First-principles data

In the lab, unstrained CsGaS2 (C2/c) shows a volume of 30.83 Å³/atom (diffraction). With PBE, we obtain for CsGaS2-mC16 (uniaxial strain ε = +0.5% along [010]) a volume of 33.2 Å³/atom.

Calculations on rhombohedral TaNbCN (R3m, no. 160) (ε_biax = -1% in the (0001) plane) with PBEsol yield a strain normal to the (0001) plane of 0.808 %.

Calculations on hexagonal AgCuAl2 (P-6m2, no. 187) (ε_biax = -1.5% in the (0001) plane) with PET-MAD-S 1.6 (machine-learned potential) yield a lowest optical phonon at the zone centre (negative if imaginary) of 64.95 cm⁻¹.

Calculations on orthorhombic MgCo2O3 (Cmc2_1, no. 36) with CHGNet 0.3.0 (machine-learned potential) yield a volume of 12.3 Å³/atom.